PBE0-1/3 gives CaSnC2O6 (R-3, No. 148) a calculated band gap of 6.12 eV.
HSE predicts that Ru2AgCu5 (P3m1, No. 156) (remark: doubtful: it includes the strain energy of another functional's geometry) has a formation energy of 0.26 eV/atom.
GGA-PBEsol gives CrPt5 (Cmmm, No. 65) a lattice constant a of 3.854 Å, a lattice constant b of 11.65 Å, a lattice constant c of 3.894 Å, a density of 19.51 g/cm³ and a mean distance to the nearest neighbour of 2.697 Å.
HSE06+D3(BJ) gives C3H5N3O8 (Cmc21, No. 36) a calculated band gap of 5.60 eV.
r²SCAN gives Ag2Ga3Sn (C2/m, No. 12) a density of 7.876 g/cm³, a mean distance to the nearest neighbour of 2.866 Å, a lattice constant a of 9.812 Å, a lattice constant b of 4.228 Å, a lattice constant c of 5.778 Å and a β of the conventional cell of 107.0 °.
GGA-PBEsol gives Sr2LiAuP2 (Pmm2, No. 25) (remark: without LO-TO splitting) a highest zone-center phonon frequency of 450 cm-1.
r2SCAN+rVV10 predicts that tin(II) oxide (Pca21, No. 29) (uniaxial strain ε = -1.5% along [100]) has a longest distance from O to its first shell of neighbours of 2.124 Å and a mean transverse strain of 0.168 %.
r²SCAN gives Ni3AuSn2Sb (Cm, No. 8) ((001) plane strained biaxially by +1%) a density of states within about 0.2 eV of the Fermi level of 0.454 states/eV per atom, an energy relative to the unstrained cell of 1.773 meV/atom and a mean in-plane stress, positive in tension of 1.622 GPa.
r²SCAN predicts that TaPt2Al5 (I4/mmm, No. 139) (in the TaNi2Al5 lattice) has a calculated band gap of 0.00 eV.
HSE gives Pb3Mg3SSe5 (P3m1, No. 156) a lattice constant a of 4.064 Å, a lattice constant c of 20.36 Å, a density of 6.395 g/cm³, a mean distance to the nearest neighbour of 2.842 Å, a shortest distance from Pb to its first shell of neighbours of 2.987 Å and a longest distance from Pb to its first shell of neighbours of 3.067 Å.
GGA-PBEsol predicts that Fe4IrPdGe2 (P-4m2, No. 115) has a net magnetic moment of 1.16 μB/atom.
r²SCAN predicts that In5AlGa2PAs7 (Pm, No. 6) ((100) plane strained biaxially by -4.5%) has a volume of 24.4 Å³/atom.
r²SCAN gives K2SrPbI6 (Fm-3m, No. 225) (in the K2CaPbI6 lattice) a hole mass (harmonic mean over directions) of 0.780 m_e.
HSE predicts that Al7NSb6 (I-4m2, No. 119) has a calculated smallest direct gap of 1.024 eV.
r²SCAN gives TaCo4Ti5 (P4/mmm, No. 123) a lattice constant a of 2.985 Å.
r²SCAN predicts that Fe4IrGa5 (P4/mmm, No. 123) (remark: doubtful: it includes the strain energy of another functional's geometry) has a formation energy of 0.03 eV/atom.
DFT-LDA predicts that MgScCuZn (P-43m, No. 215) (remark: doubtful: it includes the strain energy of another functional's geometry) has a formation energy of -0.20 eV/atom.
HSE06+D3 gives C26H8Br2F14N2O4 (P-1, No. 2) (pressurized to 0.5 GPa) a calculated band gap of 2.54 eV.
GGA-PBEsol gives ZrNi6Ge6 (P6/mmm, No. 191) a formation energy of -0.45 eV/atom.
DFT-LDA gives FeC4N6 (P42/mnm, No. 136) (remark: doubtful: it includes the strain energy of another functional's geometry) a formation energy of 0.11 eV/atom.
MGGAC predicts that VB3 (R-3m, No. 166) (uniaxial strain ε = +1.6% along [1-100]) has a density of states within about 0.2 eV of the Fermi level of 0.160 states/eV per atom.
rSCAN predicts that VRu3 (Pm-3m) has a density of states within about 0.2 eV of the Fermi level of 1.126 states/eV per atom and a mean Fermi velocity of 4.592 10⁵ m/s.
HSE gives Cs2InBiBr6 (Fm-3m) (-2% biaxial strain in the (001) plane) a calculated band gap of 1.00 eV.
GGA-PBEsol gives Mg2Al (Cmcm) a formation energy of 0.03 eV/atom.
PBEsol+D3(BJ) gives RbMgSb (P4/nmm, No. 129) a bulk modulus of 27 GPa.
GFN1-xTB (tight binding) predicts that Zr3TiSe8 (Cmmm, No. 65) (uniaxial strain ε = +3% along [010]) has a volume of 24.8 Å³/atom.
GGA-PBEsol predicts that Ta3W2CN4 (P3m1, No. 156) has a volume of 10.5 Å³/atom.
r2SCAN+rVV10 predicts that IrNi3Pt6Al2 (P3m1) has a formation energy of -0.22 eV/atom.
r²SCAN gives Al3NiS6 (R-3, No. 148) (in the V3NiS6 lattice) a mean distance to the nearest neighbour of 2.343 Å and a mean distance from the Al site to its 6 nearest neighbours of 2.373 Å.
PBEsol+DMFT predicts that Rh2CoPb (I4/mmm, No. 139) has a largest lasting moment of a d shell in the paramagnet of 1.828 μB and a largest instantaneous moment of a d shell of 1.973 μB.
r2SCAN+D3(BJ) predicts that C14H16Cl2N2O6 (P-1, No. 2) ((100) plane strained biaxially by -2.4%) (remark: doubtful) has a mean electron effective mass of 6.75 m_e.
r2SCAN+D3(BJ) gives KCuC2 (P4/mmm, No. 123) a volume of 21.7 Å³/atom. When KCuC2 (P42/mmc) is measured, the volume is 22.92 Å³/atom (diffraction).